Computed values

Task: estimate the DFT-LDA result for a sheet of CaH2O2 [P-3m1] (3 layers).
Answer: electron affinity 0.72 eV

Q: What does HSE06 hybrid DFT give for zinc-blende InN?
A: The theoretical smallest direct gap is 0.369 eV.
Measurements on it find a band gap of 0.61 eV (zincblende, direct).

Task: estimate the SevenNet-0 (machine-learned potential) result for delafossite AgInO2 [R-3m].
Answer: volume 15.4 Å³ per atom
When it is measured, the volume is 14.63 Å³/atom (diffraction).

Task: estimate the GGA-PBE result for the (0001) surface of dhcp Al [P63/mmc] (11.7 Å film).
Answer: density of states within about 0.2 eV of the Fermi level 0.439 states/eV per atom